Calculated properties

Calculations on Cd4MgSTe4 in R3m with GW (G0W0@r2SCAN) yield a computed minimum direct energy gap of 1.339 eV.
Calculations on 1T-HfSe2 in P-3m1 (+3% uniaxial strain along [0001], other dimensions held) with rev-vdW-DF2 yield a directionally averaged hole effective mass (harmonic mean) of 0.244 m₀, a strain energy of 2.152 meV/atom and an applied uniaxial stress (σ > 0 for tension) of 0.919 GPa.
With MACE-MPA-0 (machine-learned potential), we obtain for SnCd2STe2 in C2/m a shear modulus (VRH average) of 15.57 GPa, a polycrystalline Young's modulus (Hill) of 41.15 GPa, a Hill-averaged Poisson ratio of 0.321, a vL (polycrystal) of 3.066 km/s, a S-wave velocity of the polycrystalline material of 1.573 km/s and a θD from the mean sound velocity of 173.3 K.
Calculations on triclinic silver dimolybdate with r2SCANh yield a computed E_gap of 3.1 eV. Experiment gives it a band gap of 2.63 eV (diffuse reflectance).
With BEEF-vdW, we obtain for FeCo2B in Pnma (+2.4% biaxial strain in the (010) plane) a magnetic moment of 1.2 Bohr magnetons per atom.
With PET-OMat-S (machine-learned potential), we obtain for CoIrNi4Zn2C2 in I4/mmm a ΔHf of -0.1 eV per atom.
With HISS, we obtain for C23H25NO4 in P-1 (at 2 GPa) a computed minimum direct energy gap of 2.808 eV.
Calculations on LiPbBr3 (lithium lead bromide) in Pm-3m with LDA yield an electron effective mass m* of 0.55 m₀.
With r²SCAN, we obtain for Nb4MnRu intermetallic in Pmma a ΔHf of -0.1 eV per atom.
With RPA@r2SCAN, we obtain for Sr2ZrTiO6 (strontium zirconium titanium oxide) in C2/m a ΔHf of -3.5 eV per atom.
With BEEF-vdW, we obtain for In3GaAsSb3 in R3m (+0.8% (10-10) biaxial strain) an average volume per atom of 34 Å³ per atom.
Calculations on WRu8 intermetallic in I4/mmm with HSE yield a N(E) within ~0.2 eV of EF of 0.895 states/eV per atom.
With r²SCAN, we obtain for ZrFe2Sn intermetallic in Fm-3m an elastic constant C44 of 116.1 GPa, a Hill-averaged Poisson ratio of 0.243, a vL (polycrystal) of 6.167 km/s, a S-wave velocity of the polycrystalline material of 3.594 km/s and a θD from the mean sound velocity of 482.4 K.
With r2SCAN+D3(BJ), we obtain for molybdenum disulfide in P-6m2 a median photon energy of the optical transitions of 4.232 eV.
Calculations on Sr3Fe2O4I2 in I4/mmm with SCAN+rVV10 yield a magnetic moment of 0.7 Bohr magnetons per atom.
Calculations on Mg3CdZn2Se6 in Cm (on the lattice of Mg3CdZn2S6) with GGA-PBEsol yield an electron effective mass m* of 0.16 m₀.
With GGA-PBEsol, we obtain for KB6 in Pm-3m an average volume per atom of 11 Å³ per atom.
With HSE12, we obtain for SrLa2ZrO6 (strontium lanthanum zirconium oxide) in R-3 a computed E_gap of 5.9 eV.
With GGA-PBEsol, we obtain for Co2PtAl4 intermetallic in R3m (R3m ordered phase, 50% dissimilar pairs) a N(E) within ~0.4 eV of EF of 0.469 states/eV per atom and a configurational energy relative to the ordered R-3m structure containing 100% unlike pairs of -45.69 meV/atom.
With PET-OMat-S (machine-learned potential), we obtain for Pb3Ge3Si2 in R3m an elastic constant C11 of 64.33 GPa, an elastic constant C12 of 24.78 GPa, an elastic constant C13 of 34.49 GPa, an elastic constant C33 of 80.49 GPa and an elastic constant C44 of -3.02 GPa.
With GGA-PBEsol, we obtain for Mg2Si2SbPAs2 in P1 a directionally averaged hole effective mass (harmonic mean) of 0.229 m₀.
Calculations on HgMg4S3Se2 in Imm2 with GGA-PBEsol yield a directionally averaged hole effective mass (harmonic mean) of 0.568 m₀.
With HSE, we obtain for ordered Al0.5Ga0.5 in R-3m (-0.5% (0001) biaxial strain) (remark: doubtful: the k-mesh, or the interpolation on it, may be too coarse) an average volume per atom of 17 Å³ per atom.
With r2SCAN+rVV10, we obtain for Ti4MoWSe2Te10 in Cm a N(E) within ~0.4 eV of EF of 0.696 states/eV per atom.
With PET-OMat-S (machine-learned potential), we obtain for Mn3VRh4 intermetallic in Im-3m an average volume per atom of 14 Å³ per atom.
With GGA-PBEsol, we obtain for Li3PrBi2 intermetallic in P-3m1 a ΔHf of -0.7 eV per atom.
With GGA-PBEsol, we obtain for Rb2NiBr5 (rubidium nickel bromide) in I4mm an average volume per atom of 33 Å³ per atom.
With PET-OMat-S (machine-learned potential), we obtain for Ti2Fe2RhPtAl2 in P-4m2 a shear modulus (VRH average) of 84.07 GPa, a polycrystalline Young's modulus (Hill) of 219.7 GPa, an elastic constant C11 of 311.9 GPa, an elastic constant C12 of 104.6 GPa, an elastic constant C13 of 151.0 GPa and an elastic constant C33 of 265.6 GPa.
With r²SCAN, we obtain for V2Fe intermetallic in P-3m1 (remark: doubtful: a missing or small moment may come from starting with too little spin, or none) a ΔHf of 0.1 eV per atom.
Calculations on TiVMoGa4 in I-4m2 with PET-OMAD-S (machine-learned potential) yield an average volume per atom of 15 Å³ per atom.
With GGA-PBEsol, we obtain for Ba2SrPbS4 (barium strontium lead sulfide) in P2/m an average volume per atom of 29 Å³ per atom.
With optPBE-vdW, we obtain for Sr2YO3F in P4/nmm (remark: doubtful: it includes the strain energy of another functional's geometry) a ΔHf of -3.4 eV per atom.